Simulation summary

[LDA] BSb (Fmm2): computed band-gap energy = 0.0 eV
[r2SCAN] ScZn2Se3F (P-6m2), at 4 GPa: computed band-gap energy = 1.4 eV
[PBE0] In5P4As (Imm2), uniaxial strain ∥ [010]: +3%: computed band-gap energy = 1.4 eV
[GW (G0W0 from PBE)] PbFCl-type ZrOS, -0.75% (001) biaxial strain: computed band-gap energy = 1.6 eV
[PW91] hexagonal VSi2: computed band-gap energy = 0.0 eV [measured: band gap 0 eV (a metal, no gap)]
[r2SCAN] Hf2ZrCN2 (C2/m), Immm atomic arrangement: computed band-gap energy = 0.0 eV
[HSE06] calcite-type GaBO3: computed band-gap energy = 5.7 eV
[HSE06@PBE] GaAl3N4 (Pm), Pm ordered phase, 42% dissimilar pairs: computed band-gap energy = 4.7 eV [measured: Al0.75Ga0.25N (alloy, wurtzite, P63mc): band gap 5.25 eV (film, 300 K, deep-UV photoluminescence)]